DD-PBE0 predicts that BaGa$_2$Se$_4$ in Cccm has a theoretical maximum gap around the Fermi energy of 3.126 eV and a theoretical energy gap between occupied and unoccupied states of 3.126 eV.
hybrid DFT (HSE06) gives a gallium atom occupying a zinc lattice site in Ca$_5$ZnO$_6$ in C2/m (1/4 substitution) a theoretical maximum gap around the Fermi energy of 2.973 eV, a theoretical energy gap between occupied and unoccupied states of 1.113 eV, a net μ$_{spin}$ per cell of 1 Bohr magnetons and a highest spin moment of any atom of 0.338 Bohr magnetons.
HISS gives Se substituting for S (site 2 of 3) in a sheet of W2S3Te (8.33% Se) a theoretical maximum gap around the Fermi energy of 2.210 eV and a theoretical energy gap between occupied and unoccupied states of 2.210 eV.
hybrid DFT (HSE06) gives In5Al3As8 in Pm a theoretical maximum gap around the Fermi energy of 1.208 eV and a theoretical energy gap between occupied and unoccupied states of 1.208 eV.
hybrid DFT (HSE06) gives a cesium atom occupying a barium lattice site (6-fold site) in barium orthotitanate in P2$_1$/c (1/8 substitution) a theoretical maximum gap around the Fermi energy of 3.310 eV, a theoretical energy gap between occupied and unoccupied states of 2.234 eV, a net μ$_{spin}$ per cell of 1 Bohr magnetons and a highest spin moment of any atom of 0.474 Bohr magnetons.
r2SCAN+D3(BJ) predicts that Mg substituting for Ga in BiGaO3 in P21/c (1 in 8) has a theoretical maximum gap around the Fermi energy of 2.985 eV and a theoretical energy gap between occupied and unoccupied states of 0.546 eV.
hybrid DFT (HSE06) predicts that the neutral sodium self-interstitial in NaBa$_2$Ni$_3$O$_6$ in Fmmm (24-atom simulation cell) has a theoretical maximum gap around the Fermi energy of 1.711 eV, a theoretical energy gap between occupied and unoccupied states of 1.216 eV, a net μ$_{spin}$ per cell of 1 Bohr magnetons and a highest spin moment of any atom of 0.509 Bohr magnetons.
hybrid DFT (HSE06) gives a neutral lithium-site vacancy in Li$_4$NpO$_5$ in I4/m (30-atom simulation cell) (remark: doubtful) a theoretical maximum gap around the Fermi energy of 2.276 eV.
DFT (LDA) gives Se substituting for S in Ga2S2Te in I41md (1 in 12) a theoretical maximum gap around the Fermi energy of 1.873 eV and a theoretical energy gap between occupied and unoccupied states of 1.873 eV.
DD-r2SCANH gives a strontium atom occupying a sodium lattice site in NaBTiO$_4$ in I$\bar{4}$ (1/5 substitution) (remark: doubtful) a theoretical maximum gap around the Fermi energy of 4.379 eV.
hybrid DFT (HSE06) predicts that neutral indium on the aluminum site in In$_2$Al$_2$NP$_3$ in Pmm2 (32-atom simulation cell) has a theoretical maximum gap around the Fermi energy of 0.788 eV and a theoretical energy gap between occupied and unoccupied states of 0.788 eV.
HSE03+SOC predicts that a two-dimensional (2D) nanosheet of Nb$_2$AgF$_{12}$ has a theoretical maximum gap around the Fermi energy of 4.520 eV and a theoretical energy gap between occupied and unoccupied states of 0.000 eV.
mTASK gives LaZrNO$_2$ in Pnma a theoretical maximum gap around the Fermi energy of 2.673 eV and a theoretical energy gap between occupied and unoccupied states of 2.673 eV. When it is measured, the band gap is 2.8 eV.
RS-DDH predicts that In substituting for Cd in Cs3CdCl5 in I4/mcm (1 in 4) (remark: doubtful) has a theoretical maximum gap around the Fermi energy of 2.749 eV.
hybrid DFT (HSE06) gives Ca$_3$SbBr$_3$ in Pm$\bar{3}$m a theoretical maximum gap around the Fermi energy of 2.407 eV and a theoretical energy gap between occupied and unoccupied states of 2.407 eV.
hybrid DFT (HSE06) predicts that a tellurium atom occupying a phosphorus lattice site (site 1 of 2) in In$_3$PAs$_2$ in Pm (1/4 substitution) has a theoretical maximum gap around the Fermi energy of 0.412 eV and a theoretical energy gap between occupied and unoccupied states of 0.000 eV. Measurements on undoped In3PAs2 (alloy, F-43m) find a band gap of 0.7 eV (0 K, transmission edge and photoluminescence).